Computed values

Within SevenNet-0 (machine-learned potential), CaO (space group P42/mnm, no. 136) is found to have a volume per atom of 18.9 Å³ per atom. Experiment gives CaO (Fm-3m) a volume of 13.97 Å³/atom (293 K, diffraction).
InAl5AsSb5 (space group P3m1) (+1.5% biaxial strain in the (11-20) plane) was studied in DFT (PBEsol), where its E_strain equals 4.370 meV atom⁻¹ and its average in-plane normal stress (+ tensile, − compressive) equals 1.591 GPa.